Simulation summary

Task: estimate the DFT (r2SCAN) result for AgRu$_{2}$O$_{4}$ (Pnma).
Answer: formation energy -0.82 eV per atom

Q: What does r2SCAN+rVV10 give for Cs3TiF7 (P4/mbm)?
A: The volume is 19.6 Å³ per atom.
Experiment gives Cs3TiF7 (P4/mbm) a volume of 20.60 Å³/atom (diffraction).

Q: What does r2SCAN+rVV10 give for SiC (R3m)?
A: The shear modulus is 201 GPa and the Young's modulus is 467 GPa.
When SiC (phase not stated) is measured, the shear modulus is 181 GPa (ceramic, 99.99% pure) and the Young's modulus is 480 GPa (fibre).

Task: estimate the r2SCANh result for Rb$_{2}$HgH$_{4}$ (Fddd).
Answer: calculated least direct gap 3.47 eV, calculated band gap with spin-orbit coupling 3.45 eV and density 4.06 g/cm³

Task: estimate the DFT (r2SCAN) result for the (010) surface plane of GaVO$_{4}$ (P-1).
Answer: surface energy 0.70 J/m²

Task: estimate the DFT (r2SCAN) result for Ta4Ni2Pt3 (Immm).
Answer: magnetic moment 0.00 μB per atom

Q: What does hybrid DFT (HSE06) give for PdSnTe3 (R-3m)?
A: The calculated band gap is 0.00 eV.

Task: estimate the DFT (r2SCAN) result for In$_{3}$Ti$_{8}$O$_{4}$Te$_{8}$ (P4/mmm).
Answer: shear modulus 20 GPa and Young's modulus 51 GPa